Bi$_{2}$Sb$_{4}$Se$_{3}$Te$_{6}$, 2D sheet / PBE / length of lattice vector a 4.256 Å / b lattice parameter 22.16 Å / separation of the outermost nuclei along the surface normal 7.235 Å
TiSi5C6 (P3m1), In substituting for Ti, 1 in 4 / PBE / length of lattice vector a 3.131 Å / c-axis length 15.70 Å / average nearest-neighbor distance at the 4-coordinate dopant site 2.172 Å / relative variation of the volume per atom 0.951 %
Sr$_{2}$H$_{3}$I (P-3m1), substitutional Se impurity at the I site, substitution level 1/4 / PBE / length of lattice vector a 4.238 Å / c-axis length 7.515 Å / average nearest-neighbor distance at the 20-coordinate dopant site 3.738 Å / relative variation of the volume per atom -3.116 %
GaF$_{3}$ (R-3c) / PBEsol / length of lattice vector a 4.963 Å / c-axis length 13.29 Å [experimental value: a = 5.012, c = 12.99 Å (293 K, diffraction)]
TiCoNiSi$_{6}$ (P3m1) / PBEsol / length of lattice vector a 3.661 Å / c-axis length 10.74 Å
CdZnW$_{2}$O$_{8}$ (P2), substitutional F impurity at the O site (site 2 of 4), F doping level: 12.5% / PBEsol / length of lattice vector a 4.841 Å / b lattice parameter 5.802 Å / c-axis length 5.175 Å / average nearest-neighbor distance at the 4-coordinate dopant site 2.291 Å / relative variation of the volume per atom 2.587 %
TiO$_{2}$ (Pnma) / PBE / length of lattice vector a 5.985 Å / b lattice parameter 3.775 Å / c-axis length 9.062 Å / volumetric mass density 2.591 g/cc / average nearest-neighbour interatomic distance 1.843 Å / closest atom–atom distance 1.787 Å [experimental value: TiO2 (rutile, P42/mnm): density = 4.2 g/cm³ (293 K)]
FeCoNi (P3m1), substitutional Zn impurity at the Co site, Zn doping level: 11.1% / PBEsol / length of lattice vector a 2.466 Å / c-axis length 6.102 Å / average nearest-neighbor distance at the 12-coordinate dopant site 2.506 Å / relative variation of the volume per atom 1.006 %